DFT results

| Compound | Symmetry | Functional | Result | experiment |
|---|---|---|---|---|
| orthorhombic SnCu4S4 | #62 | r2SCAN meta-GGA | volume 18.3 Å³ per atom | SnCu4S4 (P21/c): volume 18.66 Å³/atom (170 K, diffraction) |
| rhombohedral LaCsSeS | #160 | r²SCAN+rVV10 | field gradient Vzz (Cs) -12.4 ×10²¹ V/m²; field gradient's asymmetry (Cs) 0.00; quadrupole coupling size (Cs) 1.03 MHz; highest NQR line (Cs) 0.221 MHz; field gradient Vzz (La) 5.80 ×10²¹ V/m²; field gradient's asymmetry (La) 0.00 | - |
| monoclinic GaAg2Sr2 | #12 | r2SCAN meta-GGA | volume 27.6 Å³ per atom | - |
| tetragonal SnGe2As4 | #111 | r²SCAN+rVV10 | field gradient Vzz (As) -7.37 ×10²¹ V/m²; field gradient's asymmetry (As) 0.52; quadrupole coupling size (As) 55.4 MHz; highest NQR line (As) 28.9 MHz | - |